Task: estimate the GFN1-xTB (tight binding) result for tetradymite-type Bi₂Te₂Se [R-3m] (under uniaxial strain of +3% in the [1-100] direction) (remark: without LO-TO splitting).
Answer: maximum zone-center phonon frequency (no LO-TO splitting) 175 cm-1
In the lab, unstrained Bi2Te2Se (R-3m) shows a highest zone-centre phonon of 154.7 cm⁻¹ (4 K, Raman scattering).

Q: What does EAM (force field) give for B2 TiAl [Pm-3m] (remark: without LO-TO splitting)?
A: The maximum zone-center phonon frequency (no LO-TO splitting) is 245 cm-1.

Q: What does r2SCAN give for RaAuOF [P4/nmm] (remark: without LO-TO splitting)?
A: The maximum zone-center phonon frequency (no LO-TO splitting) is 340 cm-1.

Q: What does vdW-DF-C09 give for RuCu₂Al [F-43m] (remark: without LO-TO splitting)?
A: The maximum zone-center phonon frequency (no LO-TO splitting) is 335 cm-1.

Task: estimate the r2SCAN result for SnO₂ [Pbca] (+1.5% biaxial strain parallel to (001), zero out-of-plane strain) (remark: without LO-TO splitting).
Answer: maximum zone-center phonon frequency (no LO-TO splitting) 703 cm-1
As measured, unstrained SnO2 (rutile, P42/mnm) has a highest zone-centre phonon of 782 cm⁻¹ (single crystal, B2g).

Task: estimate the PBEsol result for CuInGeS₄ [I-4] (in the unit cell of CuInSiS₄) (remark: without LO-TO splitting).
Answer: maximum zone-center phonon frequency (no LO-TO splitting) 387 cm-1

Q: What does PET-OMat-S (machine-learned potential) give for Al₃PAs₂ [Imm2] (remark: without LO-TO splitting)?
A: The maximum zone-center phonon frequency (no LO-TO splitting) is 409 cm-1.

Task: estimate the PBEsol result for AgTl₂GaF₆ [P-3m1] (remark: without LO-TO splitting).
Answer: maximum zone-center phonon frequency (no LO-TO splitting) 486 cm-1

Q: What does PET-OMAD-S (machine-learned potential) give for Ga₄Al₂Sb₃P₃ [P3m1] (remark: without LO-TO splitting)?
A: The maximum zone-center phonon frequency (no LO-TO splitting) is 412 cm-1.

Task: estimate the r2SCAN result for SrCaAgP [F-43m] (remark: without LO-TO splitting).
Answer: maximum zone-center phonon frequency (no LO-TO splitting) 161 cm-1

Task: estimate the EAM (force field) result for NiAl [P213] (remark: without LO-TO splitting).
Answer: maximum zone-center phonon frequency (no LO-TO splitting) 311 cm-1

Task: estimate the PBEsol result for SrGaB₂O₆ [R-3] (+1% biaxial strain parallel to (0001), zero out-of-plane strain) (remark: without LO-TO splitting).
Answer: maximum zone-center phonon frequency (no LO-TO splitting) 1205 cm-1

Task: estimate the r2SCAN result for Au9CdIn2 [P-3m1] (remark: without LO-TO splitting).
Answer: maximum zone-center phonon frequency (no LO-TO splitting) 134 cm-1

Q: What does LDA give for CsKH2I4 [I422] (at 1.5 GPa) (remark: without LO-TO splitting)?
A: The maximum zone-center phonon frequency (no LO-TO splitting) is 1076 cm-1.

Task: estimate the PBEsol result for BeCd₄Se₅ [R3m] (remark: without LO-TO splitting).
Answer: maximum zone-center phonon frequency (no LO-TO splitting) 521 cm-1

Task: estimate the r2SCAN result for AgPN₂ [I-42d] (remark: without LO-TO splitting).
Answer: maximum zone-center phonon frequency (no LO-TO splitting) 1108 cm-1

Q: What does PBEsol give for CsYSe₂ [P-3m1] (remark: without LO-TO splitting)?
A: The maximum zone-center phonon frequency (no LO-TO splitting) is 204 cm-1.

Task: estimate the HSE06 result for Ti₄CuAg [Cmmm] (remark: without LO-TO splitting).
Answer: maximum zone-center phonon frequency (no LO-TO splitting) 318 cm-1

Task: estimate the PET-OMAD-S (machine-learned potential) result for Nb₂PtAl₃ [Cmmm] (remark: without LO-TO splitting).
Answer: maximum zone-center phonon frequency (no LO-TO splitting) 341 cm-1

Task: estimate the PBEsol result for HfTi4VN6 [P4/mmm] (remark: without LO-TO splitting).
Answer: maximum zone-center phonon frequency (no LO-TO splitting) 656 cm-1

Q: What does r2SCAN give for BaSrPdAg [Amm2] (remark: without LO-TO splitting)?
A: The maximum zone-center phonon frequency (no LO-TO splitting) is 122 cm-1.

Q: What does PBEsol give for CdZn₂S₃ [P3m1] (+1.6% (11-20) biaxial strain) (remark: without LO-TO splitting)?
A: The maximum zone-center phonon frequency (no LO-TO splitting) is 328 cm-1.

Task: estimate the HSE06 result for CdZn₃S₃Te [P3m1] (under uniaxial strain of -0.75% in the [1-100] direction) (remark: without LO-TO splitting).
Answer: maximum zone-center phonon frequency (no LO-TO splitting) 333 cm-1

Q: What does r2SCAN give for Pb3SnS4 [R-3m] (remark: without LO-TO splitting)?
A: The maximum zone-center phonon frequency (no LO-TO splitting) is 237 cm-1.

Task: estimate the PBEsol result for alpha-ZnP2 [P43212] (+1% biaxial strain in the (001) plane) (remark: without LO-TO splitting).
Answer: maximum zone-center phonon frequency (no LO-TO splitting) 470 cm-1

Q: What does optB88-vdW give for TiS₂ [P6₃mc] (remark: without LO-TO splitting)?
A: The maximum zone-center phonon frequency (no LO-TO splitting) is 386 cm-1.

Q: What does PBEsol give for Mo₂Sn₃Sb [Fmm2] (remark: without LO-TO splitting)?
A: The maximum zone-center phonon frequency (no LO-TO splitting) is 224 cm-1.

Task: estimate the r2SCAN result for BaPt₂Zn₂ [I4/mmm] (3 GPa) (remark: without LO-TO splitting).
Answer: maximum zone-center phonon frequency (no LO-TO splitting) 179 cm-1

Task: estimate the optB88-vdW result for LaPd₂In [R-3m] (remark: without LO-TO splitting).
Answer: maximum zone-center phonon frequency (no LO-TO splitting) 161 cm-1

Q: What does rev-vdW-DF2 give for 1T-HfSe2 [P-3m1] (remark: without LO-TO splitting)?
A: The maximum zone-center phonon frequency (no LO-TO splitting) is 214 cm-1.

Task: estimate the PBEsol result for MnRh2Ga [Fm-3m] (+1.5% uniaxial strain along [001]) (remark: without LO-TO splitting).
Answer: maximum zone-center phonon frequency (no LO-TO splitting) 240 cm-1

Task: estimate the HSE06 result for FeMn₃B₂ [Fmm2] (+2% (001) biaxial strain) (remark: without LO-TO splitting).
Answer: maximum zone-center phonon frequency (no LO-TO splitting) 647 cm-1